DFT results

At the HSE12 level, TiPdAl in P63/mmc shows a calculated E_gap of 0.00 eV.
At the hybrid DFT (HSE06) level, TaZrCGe in P-6m2 (same cell size and shape as HfZrCGe) shows a calculated E_gap of 0.00 eV.
At the DFT (r2SCAN) level, ScGe2 in Cmcm shows a calculated E_gap of 0.00 eV. In experiments on it, the band gap is 0 eV (a metal, no gap).
According to rSCAN, CsHS in P21/m (ε_biax = +1% in the (010) plane) has a calculated E_gap of 3.50 eV.
At the DFT (LDA) level, FePt3 in I4/mmm shows a calculated E_gap of 0.00 eV.
At the hybrid DFT (HSE06) level, Cd3HgS3Se in P3m1 shows a calculated E_gap of 1.29 eV.
According to HISS, Ge7Si3 in R3m has a calculated E_gap of 1.21 eV.
At the revTPSS level, Ta3Al5 in Cmmm shows a calculated E_gap of 0.00 eV.